{"compound": "Fr4MnCl6", "space_group": "No. 139", "method": "r²SCAN+U+rVV10", "computed minimum vertical gap between the valence and conduction bands [eV]": 4.39}
{"compound": "Ag2Cu2FeGa3Se8", "space_group": "No. 115", "method": "r²SCAN", "largest atom-resolved magnetic moment [μB]": 3.47, "volume magnetization μ0M [T]": 0.00, "lowest energy among non-FM spin configurations, referenced to FM [meV per magnetic atom]": -359}
{"compound": "molybdenum trioxide (MoO3)", "space_group": "No. 167", "method": "r²SCAN", "average volume per atom [Å³ per atom]": 13, "expt.": "MoO3 (Pnma): volume = 12.69 Å³/atom (diffraction)"}
{"compound": "Ba2Ir2S5", "space_group": "No. 143", "method": "r²SCAN", "average volume per atom [Å³ per atom]": 25}